DFT results

Formula  Space group  System  Functional  Remark  Result  observed
bixbyite In$_2$O$_3$  -  -  vdW-DF2  -  lattice parameter a 10.465 Å  a = 10.117 Å (cubic bixbyite)
Li2In2SiS6  Cc  on the r2SCAN structure  G0W0 from PBE  -  calculated band gap E$_g$ 3.6 eV  band gap 3.61 eV (powder)
Ir$_2$S$_3$  Pbcn  -  GGA-PBEsol  -  cell volume per atom 15 Å³ per atom  -
InBr$_3$  C2/m  -  r²SCAN  -  cohesive energy E$_{coh}$ 2.62 eV/atom  cohesive energy 2.59 eV per atom (heats of formation)
zircon-type TmPO$_4$  -  -  BLYP  -  lattice parameter a 6.938 Å; c 6.046 Å  a = 6.829, c = 5.98 Å (xenotime)
HoVO4  I41/amd  -  HSE06+D3  4f levels left out  calculated band gap E$_g$ 4.6 eV  band gap 3.79 eV (optical absorption)
Bi$_4$Si$_3$O$_{12}$  I-43d  -  PBE+D3  -  lattice parameter a 10.320 Å  a = 10.3 Å (eulytite, neutron diffraction)
C15 ZrCr2  Fd-3m  -  revPBE+D3  -  incompressibility 194 GPa  bulk modulus 162 GPa (C15)
beta-pyrochlore RbOs$_2$O$_6$  -  -  GGA-PBE  -  cell volume per atom 15 Å³ per atom  volume 14.34 Å³/atom (2 K, diffraction)
zinc-blende AlP  F-43m  at the r2SCAN geometry  PBE0  -  calculated band gap E$_g$ 3.0 eV  band gap 2.5 eV
CsBiGeS$_4$  P2$_1$/c  based on the r²SCAN-rVV10 crystal structure  DD-r²SCANH with spin-orbit coupling  -  calculated minimum direct band gap 2.81 eV  -
penroseite (NiSe$_2$)  -  -  HSE  -  formation energy -0.5 eV/atom  formation enthalpy -108.78 kJ/mol
CsPbI$_2$Br  Pnma  -  optB86b-vdW  -  calculated minimum direct band gap 1.87 eV  -
Ba2 Co1 O6 W1  Fm-3m  -  r²SCAN+rVV10  in its own antiferromagnetic order  magnetic moment 0.0 μB/atom  saturation moment per atom 0.21 μB (in a saturating field, 1.6 K, pulsed-field magnetization)
B1 PrAs  -  -  r²SCAN+D4  -  lattice parameter a 6.076 Å  a = 6.01 Å (NaCl type, 298 K)
monazite-type LaVO$_4$  -  -  r²SCAN+D3  the highest of several in any direction  ω$_{LO}$(q → 0) 949 cm⁻¹  -
KB$_6$  Pm-3m  -  vdW-DF2  -  lattice parameter a 4.234 Å  a = 4.233 Å (cubic)
rock-salt SrO  Fm-3m  -  HSE06+D3  -  incompressibility 102 GPa  bulk modulus 86.16 GPa (rock salt, single crystal, 298 K, isothermal, ultrasonic pulse)
In(OH)$_3$  R-3  -  GGA-PBE  -  lattice parameter a 11.443 Å; c 6.937 Å  -
rock-salt BaTe  -  -  HSE  -  formation energy -2.1 eV/atom  formation enthalpy -64.4 kcal/mol, or -1.4 eV/atom (298 K)
Ba$_2$HgS$_5$  Pnma  -  BLYP  -  lattice parameter a 12.468 Å; lattice parameter b 9.074 Å; c 8.714 Å  a = 12.19, b = 8.677, c = 8.371 Å (293 K, diffraction, on the paper's own axes)
europium iron garnet (Eu$_3$Fe$_5$O$_{12}$)  -  -  B3LYP  -  incompressibility 150 GPa  bulk modulus 155 GPa (garnet, single crystal, 298 K, from single-crystal stiffnesses)
demicheleite-(Cl) (BiSCl)  Pnma  -  GGA-PBE  it relaxed far from the starting structure  lattice parameter a 7.685 Å; lattice parameter b 3.991 Å; c 11.722 Å  a = 7.75, b = 3.994, c = 9.976 Å (powder X-ray diffraction, on the paper's own axes)
KPb$_2$Cl$_5$  P2$_1$/c  -  r²SCAN0  it relaxed far from the starting structure  aggregate shear modulus 12.3 GPa; tensile modulus (isotropic) 31.6 GPa; isotropic Poisson's ratio 0.283; C11 44.9 GPa; C12 17.1 GPa; C13 20.2 GPa  shear modulus 11 GPa (G44, approximate), Young's modulus 27 GPa (single crystal, E3, along axis 3, approximate)
wurtzite ZnS  -  -  rVV10  -  aggregate shear modulus 31.7 GPa; tensile modulus (isotropic) 82.7 GPa; isotropic Poisson's ratio 0.303; C11 115 GPa; C12 53.2 GPa; C13 39.0 GPa  shear modulus 33.3 GPa (single crystal), Young's modulus 87.3 GPa (single crystal), Poisson's ratio 0.31 (single crystal), C11 122 GPa (single crystal, ultrasonic), C12 66.3 GPa, C13 50.9 GPa
ferruccite (NaBF$_4$)  Cmcm  -  RPBE  -  cell volume per atom 14 Å³ per atom  volume 12.11 Å³/atom (diffraction)
chalcopyrite CuGaSe$_2$  -  -  GGA-PBEsol  -  aggregate shear modulus 30.9 GPa; tensile modulus (isotropic) 81.0 GPa; isotropic Poisson's ratio 0.310; C11 96.8 GPa; C12 58.1 GPa; C13 58.1 GPa  -
LiSrBO$_3$  P2$_1$/c  -  MS2  -  lattice parameter a 6.502 Å; lattice parameter b 6.675 Å; c 7.708 Å; crystallographic angle β 122.97 degrees  a = 6.476, b = 6.684 Å (diffraction, on the paper's own axes)
H$_3$PO$_4$  P2$_1$/c  -  GGA-PBEsol  -  cell volume per atom 10 Å³ per atom  volume 9.77 Å³/atom (295 K, diffraction)
K3Nb2AsSe11  Cc  -  revPBE+D3  -  lattice parameter a 14.711 Å; lattice parameter b 12.583 Å; c 9.760 Å; crystallographic angle β 100.23 degrees  -
Ca3ZrSi2O9  P21/c  -  HSEsol  -  formation energy -3.3 eV/atom  -
Na2IrO3  C2/m  -  revPBE  -  lattice parameter a 5.578 Å; lattice parameter b 9.649 Å; c 5.720 Å; crystallographic angle β 109.47 degrees  a = 5.43, b = 9.4, c = 5.61 Å (single crystal, single-crystal XRD, on the paper's own axes)